Computed values

According to r2SCAN+rVV10, TaMoSe4 (space group P-6m2) has an orbital-resolved DOS at E$_{F}$ for Ta 5d (eV⁻¹ per Ta atom) of 0.96, an orbital-resolved DOS at E$_{F}$ for Mo 4d (eV⁻¹ per Mo atom) of 0.073 and an orbital-resolved DOS at E$_{F}$ for Se 4p (eV⁻¹ per Se atom) of 0.086.

At the r2SCAN level, Pd$_{2}$InSn (space group No. 59) shows an orbital-resolved DOS at E$_{F}$ for Pd 4d (eV⁻¹ per Pd atom) of 0.24, an orbital-resolved DOS at E$_{F}$ for In 5s (eV⁻¹ per In atom) of 0.085, an orbital-resolved DOS at E$_{F}$ for In 5p (eV⁻¹ per In atom) of 0.43, an orbital-resolved DOS at E$_{F}$ for Sn 5s (eV⁻¹ per Sn atom) of 0.081 and an orbital-resolved DOS at E$_{F}$ for Sn 5p (eV⁻¹ per Sn atom) of 0.65.

According to r2SCAN+U, Mn(PO$_{4}$)F (space group No. 2) has an elastic stiffness constant C$_{44}$ of 92.1 GPa, an elastic stiffness constant C$_{55}$ of 69.0 GPa, an elastic stiffness constant C$_{66}$ of 27.9 GPa, an elastic stiffness constant C$_{14}$ of -12.6 GPa, an elastic stiffness constant C$_{15}$ of -3.1 GPa and an elastic stiffness constant C$_{16}$ of 3.2 GPa.

According to r2SCAN+rVV10, BaZnOTe (space group Cmcm) has a V$_{zz}$ at the Ba nucleus of 7.74 ×10²¹ V/m², a η$_{Q}$(Ba) of 0.50, a magnitude of C$_{Q}$(Ba) of 44.2 MHz, a highest nuclear quadrupole resonance frequency of barium of 23.0 MHz, a V$_{zz}$ at the Zn nucleus of 1.93 ×10²¹ V/m² and a η$_{Q}$(Zn) of 0.66.

At the r2SCAN level, Pd9CuBi2 (space group P4/mmm) shows a n(Pd 4d) per atom summed over filled states of 9.4, an E$_{F}$-referenced center of mass of the occupied Pd 4d partial DOS of -2.56 eV, a n(Cu 3d) per atom summed over filled states of 9.8, an E$_{F}$-referenced center of mass of the occupied Cu 3d partial DOS of -1.83 eV, a n(Bi 6s) per atom summed over filled states of 1.7 and an E$_{F}$-referenced center of mass of the occupied Bi 6s partial DOS of -11.17 eV.

According to r2SCAN, Sc$_{2}$Co$_{5}$ZnSi$_{2}$ (space group No. 127) has a magnetization M of 0.00 μ_B/atom.

According to r2SCAN, Nb5In (space group Cmmm) has a NN Nb–Nb separation of 2.81 Å and a minimum niobium–indium bond distance d$_{min}$ of 2.91 Å.

According to r2SCAN, ScCu (space group No. 63) has a mean atomic volume of 17.5 Å³ per atom. Experiment gives ScCu (Pm-3m) a volume of 17.26 Å³/atom (diffraction).